Computed values

formula & symmetry & system & theory & cell volume per atom [A^3/atom] & measured \\
\hline
TaV$_{3}$O$_{8}$ & No. 38 & -1% uniaxial strain along [010] & MACE-MPA-0 (machine-learned potential) & 13.1 & - \\
CaMnN$_{2}$ & No. 194 & +1% biaxial strain in the (11-20) plane & PET-OMat-S (machine-learned potential) & 11.1 & - \\
Ag$_{5}$CuSn$_{6}$ & No. 164 & -0.5% biaxial strain in the (0001) plane & PBE+D3(BJ) & 21.8 & - \\
alpha-lithium aluminate & - & - & PBE+D3(BJ) & 8.0 & LiAlO2 (P41212): volume = 10.52 Å³/atom (diffraction) \\
Ca2N & R-3m & - & r2SCAN+D3(BJ) & 23.6 & volume = 24.02 Å³/atom (298 K, diffraction) \\
Sr$_{2}$HfPbO$_{6}$ & No. 123 & - & PBE & 14.9 & - \\
In5GaAl2N8 & Cm & -2.4% biaxial strain in the (001) plane & CHGNet 0.3.0 (machine-learned potential) & 13.6 & - \\
Ba$_{3}$SrO$_{4}$ & No. 221 & +4.5% uniaxial strain along [001] & optB88-vdW & 21.0 & - \\
Pb3SnSeTe3 & P4/mmm & -1% uniaxial strain along [110] & LDA & 30.1 & - \\
Au9InSnSb & P4mm & - & PBE & 19.5 & - \\
alpha-titanium & - & -0.8% biaxial strain in the (0001) plane & r2SCAN & 17.1 & unstrained Ti (P63/mmc): volume = 17.66 Å³/atom (diffraction) \\
Ti$_{2}$HfMoSi$_{4}$ & No. 25 & - & PBE & 15.6 & - \\